{"compound": "Sn2GeSi", "space_group": "P63mc", "method": "DFT (PBEsol)", "density of states N(E) averaged over approximately EF ± 0.4 eV [states/eV per atom]": 0.242}
{"compound": "KAt", "space_group": "Fm-3m", "system": "(001) surface, 14.4 Å film", "method": "r2SCAN+D3(BJ)-ATM", "IP [eV]": 5.68}
{"compound": "BTe4Zr4", "space_group": "C2/m", "system": "(0 1 0)-oriented surface, 3.7 Å thick film", "method": "N12", "E_vac − EF [eV]": 3.76}
{"compound": "Al2CoNi2Ti", "space_group": "Cmmm", "system": "(0 1 0)-oriented surface, 6.2 Å thick film", "method": "hybrid DFT (HSE06)", "calculated electronic band gap [eV]": 0.00}
{"compound": "AgO6Sr5", "space_group": "C2/m", "system": "neutral O vacancy defect (site 1 of 2), cell size N_atoms = 36", "method": "DFT (r2SCAN)", "average nearest-neighbor outward relaxation at the defect site [Å]": 0.163, "largest host-atom relaxation distance [Å]": 0.212}
{"compound": "HfTaVC2", "space_group": "R3m", "system": "(11-20) surface, 6.2 Å film", "method": "DFT (r2SCAN)", "E_vac − EF [eV]": 3.34}
{"compound": "Co4Cu", "space_group": "P-6m2", "system": "Ag substitutional on Cu, doped with 12.5% silver", "method": "DFT (r2SCAN)", "density of states N(E) averaged over approximately EF ± 0.4 eV [states/eV per atom]": 0.781, "spin polarisation in the vicinity of the Fermi level [%]": -66.67, "net spin magnetization integrated over the cell [μB]": 56.27, "largest local magnetic moment (spin contribution) [μB]": 1.888}
{"compound": "In2MnNiO6", "space_group": "P21/c", "method": "hybrid DFT (HSE06)", "largest local magnetic moment (spin contribution) [μB]": 2.830, "observed": "ordered moment = 3 μB (for Mn, 1.5 K, neutron powder diffraction)"}
{"compound": "Co4Rh", "space_group": "I4/mmm", "system": "(0 0 1)-oriented surface, 8.7 Å thick film", "method": "PBEsol+SOC", "density of states N(E) averaged over approximately EF ± 0.2 eV [states/eV per atom]": 1.297, "largest local magnetic moment (spin contribution) [μB]": 1.852, "highest atom-resolved orbital moment mL in absolute value [μB]": 0.091}
{"compound": "Co3FeSc4", "space_group": "I4/mmm", "system": "(1 0 0)-oriented surface, 8.7 Å thick film", "method": "DFT (PBEsol)", "γ_surf [J m-2]": 2.02}
{"compound": "N2Si", "space_group": "Pa-3", "system": "Nb substitutional on Si, 1 in every 16 substituted", "method": "hybrid DFT (HSE06)", "remark": "doubtful", "calculated largest Eg near the Fermi energy [eV]": 1.925}
{"compound": "NTiZr", "space_group": "Pmmn", "method": "MACE-MPA-0 (machine-learned potential)", "bulk elastic modulus [GPa]": 142}
{"compound": "anti-B-sesquioxide-type Mg3N2", "space_group": "C2/m", "system": "(0 0 1)-oriented surface, 10.6 Å thick film", "method": "HISS", "calculated Eg^dir [eV]": 1.016, "observed": "bulk Mg3N2 (anti-bixbyite, Ia-3): band gap = 2.8 eV"}
{"compound": "BeSeTe3Zn3", "space_group": "Cm", "system": "(0 1 0)-oriented surface, 8.3 Å thick film", "method": "SevenNet-l3i5 (machine-learned potential)", "γ_surf [J m-2]": 0.21}
{"compound": "AgAl", "space_group": "P3m1", "system": "Au substitutional on Ag (site 3 of 3), doped with 8.33% gold", "method": "DFT (r2SCAN)", "density of states N(E) averaged over approximately EF ± 0.4 eV [states/eV per atom]": 0.266}
{"compound": "BaBr3Rb", "space_group": "Pmmn", "system": "Cs substitutional on Rb, 1 in every 6 substituted", "method": "DFT (LDA)", "remark": "doubtful: it includes the strain energy of another functional's geometry", "ΔE_sub [eV]": -0.18}
{"compound": "VMoSb4", "space_group": "Cm", "system": "As substituting for Sb (next to 2 Mo, 3 Sb and 1 V), 1 in 24", "method": "DFT (LDA)", "remark": "doubtful: it includes the strain energy of another functional's geometry", "ΔE_sub [eV]": -0.44}
{"compound": "ScCrO4", "space_group": "I41/amd", "method": "OFR2", "remark": "doubtful: it includes the strain energy of another functional's geometry", "enthalpy of formation [eV per atom]": -2.55}
{"compound": "As2Ga7Sb5", "space_group": "I-4m2", "system": "neutral Ga vacancy defect (site 3 of 4), 28-site supercell, all Δμ = 0 relative to the elemental phases", "method": "hybrid DFT (HSE06)", "remark": "doubtful: it includes the strain energy of another functional's geometry", "formation energy E_f [eV]": 3.33}
{"compound": "AgAu2Sn", "space_group": "P4/mmm", "method": "LDA (VWN)", "density of states N(E) averaged over approximately EF ± 0.4 eV [states/eV per atom]": 0.302}
{"compound": "MgNbPt2", "space_group": "P4/mmm", "system": "(110) surface, 4.0 Å film", "method": "DFT (r2SCAN)", "mean distance to the closest neighbouring atom [Å]": 2.705, "slab thickness between the outermost nuclei [Å]": 2.333, "closest atom–atom distance [Å]": 2.668}
{"compound": "CrTa4W", "space_group": "P4/mmm", "system": "neutral W antisite on the Cr site, cell size N_atoms = 24", "method": "r2SCAN-L", "density of states N(E) averaged over approximately EF ± 0.4 eV [states/eV per atom]": 1.026}
{"compound": "H6LiRb2Rh", "space_group": "P-3m1", "system": "(11-20)-oriented surface, 11.8 Å thick film", "method": "r2SCAN+D3(BJ)", "IP [eV]": 4.41}
{"compound": "Hf2Al", "space_group": "I4/mcm", "method": "DFT (PBEsol)", "enthalpy of formation [eV per atom]": -0.26}
{"compound": "Al2InNP2", "space_group": "I-4m2", "system": "neutral interstitial Li atom, 30-site supercell, all Δμ = 0 relative to the elemental phases", "method": "DFT (r2SCAN)", "formation energy E_f [eV]": 0.17}
{"compound": "Fe4NiPt3", "space_group": "C2/m", "system": "Co substitutional on Pt (next to 8 Fe, 2 Ni and 2 Pt), doped with 16.7% cobalt", "method": "DFT (PBEsol)", "unit cell dimension a [Å]": 8.186, "b-axis length [Å]": 3.700, "c [Å]": 7.382, "average nearest-neighbor distance at the 12-coordinate dopant site [Å]": 2.561, "change in average atomic volume [%]": -2.481}
{"compound": "As2CdCs2Sr", "space_group": "P-4m2", "system": "neutral As antisite on the Cd site, 48-site supercell, all Δμ = 0 relative to the elemental phases", "method": "DFT (PBEsol)", "formation energy E_f [eV]": 1.12}
{"compound": "Cl6InMgV", "space_group": "P312", "method": "DFT (r2SCAN)", "remark": "doubtful: the run may have ended in a false, metastable or unconverged electronic or spin state", "c [Å]": 6.477}
{"compound": "MnMo2Ti", "space_group": "F-43m", "method": "r2SCAN+rVV10", "density of states N(E) averaged over approximately EF ± 0.4 eV [states/eV per atom]": 0.691}
{"compound": "CuSr", "space_group": "P63/mmc", "system": "Pt substitutional on Cu (site 2 of 2), 1 in every 16 substituted", "method": "rev-vdW-DF2", "density of states N(E) averaged over approximately EF ± 0.4 eV [states/eV per atom]": 0.578}
{"compound": "Li", "space_group": "Immm", "system": "Hf substituting for Li, 1 in 48", "method": "HSEsol", "density of states N(E) averaged over approximately EF ± 0.4 eV [states/eV per atom]": 0.426}
{"compound": "AsNi2", "space_group": "Fm-3m", "system": "Ga substitutional on As, doped with 25% gallium", "method": "DFT (r2SCAN)", "density of states N(E) averaged over approximately EF ± 0.4 eV [states/eV per atom]": 0.693}